* Mg₂[B₂O₄(OH)](OH) (P2₁/c, monoclinic): r2SCAN stiffness matrix element C44 100 GPa, stiffness matrix element C55 33.4 GPa, stiffness matrix element C66 43.2 GPa, stiffness matrix element C15 -0.3 GPa, stiffness matrix element C25 -4.8 GPa, stiffness matrix element C35 -5.0 GPa
* KHgCoCl₅ (C2/c, monoclinic): HSE06 maximum absolute local magnetic moment on Co (atomic-sphere integration) 2.60 Bohr magnetons
* YMgTl (P6̄2m, hexagonal): r2SCAN electric field gradient Vzz at Y 5.61 ×10²¹ V/m², EFG asymmetry parameter η at the Y site 0.84, electric field gradient Vzz at Mg -0.25 ×10²¹ V/m², EFG asymmetry parameter η at the Mg site 0.94, Mg quadrupolar coupling magnitude 1.20 MHz, highest zero-field quadrupole resonance frequency of the Mg nuclei 0.320 MHz
* Cr3Fe3GeAs2 (P-62m): r2SCAN electric field gradient Vzz at Cr -1.16 ×10²¹ V/m², EFG asymmetry parameter η at the Cr site 0.47, Cr quadrupolar coupling magnitude 4.20 MHz, highest zero-field quadrupole resonance frequency of the Cr nuclei 2.18 MHz, electric field gradient Vzz at Fe -1.31 ×10²¹ V/m², EFG asymmetry parameter η at the Fe site 0.18
* TiTaCo₂ (P4/mmm, tetragonal): r2SCAN mean ε2 over 800–2500 nm (interband only, no Drude term) 25
* La2Au5Zn5 (Pmmm): r2SCAN imaginary part of the interband dielectric function at 0.5 eV 97, imaginary part of the interband dielectric function at 0.75 eV 62, imaginary part of the interband dielectric function at 1 eV 31, imaginary part of the interband dielectric function at 1.25 eV 23, imaginary part of the interband dielectric function at 1.5 eV 18, imaginary part of the interband dielectric function at 2 eV 15
* Ba₄GaSbO₈ (Cmmm, orthorhombic): r2SCAN + spin-orbit coupling bandgap (r2SCAN, SOC included) 3.37 eV
* NbMoSi (Pnma, orthorhombic): r2SCAN bare intraband plasma frequency ħω_p 3.83 eV, lowest bare plasma energy over all polarisations 3.32 eV, ħω of the lowest plasmon 21.39 eV, fraction of incident sunlight absorbed by an opaque specimen 41 %, visible light transmittance of a 10 nm film 19 %, spectral width of the hyperbolic regime 0.00 eV
* K₂LiPaO₄ (P2/m, monoclinic): r2SCAN cell volume per atom 15 Å³ per atom
* YP₂ (P2₁/c, monoclinic): r2SCAN partial DOS of Y 4d states at EF per eV and Y atom 0.037, partial DOS of P 3p states at EF per eV and P atom 0.019
* Ni5RhGa2 (Pbam): r2SCAN plasma frequency 3.83 eV, √⟨v_F²⟩ 3.32 ×10⁵ m/s, bulk resistivity × electron mean free path 12.8 ×10⁻¹⁶ Ω m², minimum unscreened plasma frequency 3.57 eV, maximum plasma frequency 4.18 eV, resistivity × MFP along the best axis 10.5 ×10⁻¹⁶ Ω m²
* Mg₅Rh₆Si (Cmmm, orthorhombic): r2SCAN bare intraband plasma frequency ħω_p 5.60 eV, lowest bare plasma energy over all polarisations 5.40 eV, ħω of the lowest plasmon 17.57 eV, plasmonic quality factor −ε1/ε2 at 633 nm 0.23, fraction of incident sunlight absorbed by an opaque specimen 37 %, visible light transmittance of a 10 nm film 31 %
* In2GaSn2 (C2/m): r2SCAN plasma frequency 8.59 eV, √⟨v_F²⟩ 12.3 ×10⁵ m/s, bulk resistivity × electron mean free path 8.60 ×10⁻¹⁶ Ω m², minimum unscreened plasma frequency 7.89 eV, maximum plasma frequency 9.62 eV, resistivity × MFP along the best axis 7.08 ×10⁻¹⁶ Ω m²
* LiHgI (Cmcm, orthorhombic): r2SCAN + spin-orbit coupling spin-splitting energy ΔE (VB) 0.00 meV, valence-band spin-splitting coefficient α 0.00 eV Å, spin splitting of the conduction band 0.00 meV, conduction-band spin-splitting constant α 0.00 eV Å
* Ba₂Ni₂Au (Immm, orthorhombic): r2SCAN first-neighbor distance r(Ni–Ni) 2.43 Å, dNN(Ni–Au) 2.62 Å, dNN(Ba–Ni) 3.16 Å
* Pr₂Re₃B₆ (C2/c, monoclinic): r2SCAN cell volume per atom 13 Å³ per atom; vs experiment: volume = 12.39 Å³/atom (diffraction)